First-principles data

Within PBEsol, Ga substituting for Si in a sheet of SiTe (1 in 18) (remark: doubtful) is found to have an E_vac − EF of 4.46 eV.
InSc2N (001) in #63 (6.7 Å thin film) was studied in AM05, where its E_vac − EF equals 3.11 eV.
MoScO2 (11-20) in #166 (7.6 Å thin film) was studied in r²SCAN+rVV10, where its E_vac − EF equals 2.02 eV.
Within SCAN+rVV10, Os2SrO6 (10-11) in #162 (10.2 Å thin film) is found to have an E_vac − EF of 4.60 eV.
Within r2SCAN, the (110) surface of PdNiCu in I4mm (7.5 Å film) is found to have an E_vac − EF of 4.74 eV.
Within r²SCAN+D3(BJ), AgMg2Ca3 (110) in #123 (10.5 Å thin film) is found to have an E_vac − EF of 3.01 eV.
PdSe2 (010) in #205 (12.0 Å thin film) was studied in PBEsol, where its E_vac − EF equals 4.83 eV. Experimentally, PdSe2 (puckered pentagonal layered, Pbca) has a work function of 4.88 eV (film, 20 layers, Kelvin probe force microscopy).
PdPt2B (100) in #63 (6.7 Å thin film) was studied in r²SCAN+SOC, where its E_vac − EF equals 5.17 eV.
Within HISS, Ag3LaSb2 (10-10) in #164 (4.0 Å thin film) (remark: doubtful) is found to have an E_vac − EF of 3.95 eV.
Within MS1, the (10-10) surface of RuAl6Si2 in P-62m (11.7 Å film) is found to have an E_vac − EF of 3.68 eV.
Within WC, GaRu4Y5 (110) in #123 (9.6 Å thin film) is found to have an E_vac − EF of 3.17 eV.
The (100) surface of WRu4Al3 in I4/mmm (10.6 Å film) was studied in HSE06, where its E_vac − EF equals 4.79 eV.
Within PBEsol, the (11-20) surface of Cr2MoVN4 in P-6m2 (6.9 Å film) (remark: doubtful) is found to have an E_vac − EF of 4.12 eV.
Within r2SCAN, Fe2MoV (110) in #123 (3.9 Å thin film) (remark: doubtful) is found to have an E_vac − EF of 4.00 eV.
PdRhFe (100) in #129 (6.7 Å thin film) was studied in HSE06 (remark: doubtful), where its E_vac − EF equals 4.07 eV.
PdSeI2 (010) in #2 (12.8 Å thin film) was studied in SCAN+rVV10, where its E_vac − EF equals 5.69 eV.
A (101)-oriented film of ZnPtTi4 (around 9 angstroms thick, outermost titanium swapped out for manganese) was studied in PBEsol, where its E_vac − EF equals 3.90 eV.
ZrHf2C2N (11-20) in #156 (8.1 Å thin film) was studied in HSE06, where its E_vac − EF equals 3.19 eV.
NiTa (001) in #129 (17.3 Å thin film) was studied in PBEsol, where its E_vac − EF equals 4.61 eV.
The (100) surface of HfNbAu in P4/nmm (6.8 Å film) was studied in r2SCAN, where its E_vac − EF equals 3.74 eV.
Within HSE06, Cu2BaSi (10-10) in #194 (7.2 Å thin film) is found to have an E_vac − EF of 2.53 eV.
GaCuAu2Sc4 (11-20) in #166 (7.0 Å thin film) was studied in r2SCAN, where its E_vac − EF equals 3.84 eV.
The (110) surface of TiCu8 in I4/mmm (10.9 Å film) was studied in r2SCAN, where its E_vac − EF equals 4.47 eV.
Within SCAN+rVV10, Rh3Zr2Hf (001) in #71 (14.9 Å thin film) is found to have an E_vac − EF of 4.06 eV.
Within HSE06, a (100)-oriented film of CuPd2Hf (~8 Å thick ({110} of the parent tetragonal lattice), outermost Cu replaced by Au) is found to have an E_vac − EF of 4.26 eV.
Within HISS, the (110) surface of TiTaMo2 in P4mm (11.1 Å film) is found to have an E_vac − EF of 4.70 eV.
Ga6NiLa2 (111) in #225 (20.4 Å thin film) was studied in BEEF-vdW, where its E_vac − EF equals 4.09 eV.
The (001) surface of V2Al3 in P4132 (6.6 Å film) was studied in HSEsol, where its E_vac − EF equals 4.27 eV.
Within r²SCAN+SOC, RhCa2 (101) in #140 (6.9 Å thin film) is found to have an E_vac − EF of 3.00 eV.
Within HISS, TcCs2Br4I2 (100) in #139 (7.8 Å thin film) is found to have an E_vac − EF of 6.27 eV.
The (110) surface of LaScPd2 in P4/mmm (11.9 Å film) was studied in HSE06, where its E_vac − EF equals 2.91 eV.
Within HSE06, Cu2BaSb2 (100) in #129 (4.6 Å thin film) is found to have an E_vac − EF of 3.72 eV.